First-principles data

[PET-OMAD-S+D3(BJ) (machine-learned potential)] anatase-type ZrO2 in I41/amd: volume = 14 Å³/atom; vs measured: ZrO2 (P21/c): volume = 11.73 Å³/atom (298 K, diffraction)
[DFT-LDA] 1T-PtSe2 in P-3m1, at 1 GPa: volume = 19 Å³/atom; vs measured: PtSe2 (P-3m1) at ambient pressure: volume = 20.18 Å³/atom (diffraction)
[RPBE] Si3TiO8 in Cmmm: volume = 11 Å³/atom
[r²SCAN] WMoN2 in Pmma, +2% uniaxial strain along [010]: volume = 10 Å³/atom
[PET-OMAD-S (machine-learned potential)] Sr4ScNbSe8 in C2/m, at 2 GPa: volume = 27 Å³/atom
[LAK] NbP in I41md: volume = 17 Å³/atom
[GGA-PBE] rock-salt scandium monosulfide in Fm3̄m: volume = 18 Å³/atom; vs measured: volume = 17.23 Å³/atom (diffraction)
[SevenNet-0 (machine-learned potential)] tausonite (strontium titanate): volume = 12 Å³/atom; vs measured: volume = 11.91 Å³/atom (diffraction)
[SevenNet-l3i5 (machine-learned potential)] fcc molybdenum: volume = 16 Å³/atom; vs measured: Mo (Im-3m): volume = 15.59 Å³/atom (diffraction)
[PET-MAD-S 1.6 (machine-learned potential)] WTi in Cmmm, +3.6% strain applied along the [001] axis: volume = 16 Å³/atom
[GGA-PBE] AlGaInAs₃ in Imm2, (100) in-plane biaxial strain of +1.5%: volume = 26 Å³/atom
[GGA-PBE] nickeline (NiAs) in P63/mmc, at 10 GPa: volume = 14 Å³/atom; vs measured: NiAs (P63/mmc) at ambient pressure: volume = 14.07 Å³/atom (diffraction)
[PET-OMat-S (machine-learned potential)] NiPtZr₂ in P4/mmm: volume = 18 Å³/atom
[GGA-PBE] Ga₃LuO₆ in Cm: volume = 12 Å³/atom
[MACE-MPA-0 (machine-learned potential)] lanthanum gallate in I4/mcm: volume = 12 Å³/atom; vs measured: LaGaO3 (Pnma): volume = 11.78 Å³/atom (diffraction)
[GGA-PBEsol] InScGaN₃ in Imm2: volume = 11 Å³/atom
[PET-OMat-S (machine-learned potential)] Al₂Mo₃Ti₃C₄ in P3̄m1, at a pressure of 4 GPa: volume = 12 Å³/atom
[PET-OMat-S (machine-learned potential)] Ni3Sn-type Rh₃Mo: volume = 14 Å³/atom; vs measured: volume = 14.02 Å³/atom (diffraction)
[GGA-PBEsol] NiPtIrFe₃ in P4mm (remark: not the ground state): volume = 13 Å³/atom
[SevenNet-0 (machine-learned potential)] TiRu2IrO8 in P2/m, +0.8% uniaxial strain along [100]: volume = 11 Å³/atom
[MACE-MPA-0 (machine-learned potential)] Sr₂Cs₂Cl₃Br₃ in P4̄m2: volume = 40 Å³/atom
[GGA-PBE] WZrN₂ in P6̄m2: volume = 13 Å³/atom
[GGA-PBE] bcc iron in Im3̄m, (001) in-plane biaxial strain of -1.5%: volume = 11 Å³/atom; vs measured: unstrained Fe (Im-3m): volume = 11.64 Å³/atom (10 K, diffraction)
[MACE-MPA-0 (machine-learned potential)] WC-type molybdenum phosphide, at a pressure of 10 GPa: volume = 14 Å³/atom; vs measured: MoP (P-6m2) at ambient pressure: volume = 14.35 Å³/atom (diffraction)
[PET-OMat-S (machine-learned potential)] GeSi₂N₄ in Pm, (001) in-plane biaxial strain of -1.2%: volume = 11 Å³/atom
[GGA-PBEsol] BiAs in R3m: volume = 27 Å³/atom
[r2SCAN+rVV10] MoWTe₄ in P6̄m2, at a pressure of 6 GPa: volume = 23 Å³/atom
[GGA-PBE] cupric oxide in P4₂/mmc, (001) in-plane biaxial strain of +1.5%: volume = 11 Å³/atom; vs measured: unstrained CuO (C2/c): volume = 10.13 Å³/atom (diffraction)
[r²SCAN] VWHfC₃ in P3̄m1, at a pressure of 15 GPa: volume = 10 Å³/atom
[PBE+D3(BJ)] BiSb₃Se₆ in R3m: volume = 27 Å³/atom
[PET-OMat-S (machine-learned potential)] Ni₃Co₃Mn₂ in Pmm2: volume = 11 Å³/atom
[PET-OMAD-S (machine-learned potential)] aluminum antimonate in P3₁21: volume = 15 Å³/atom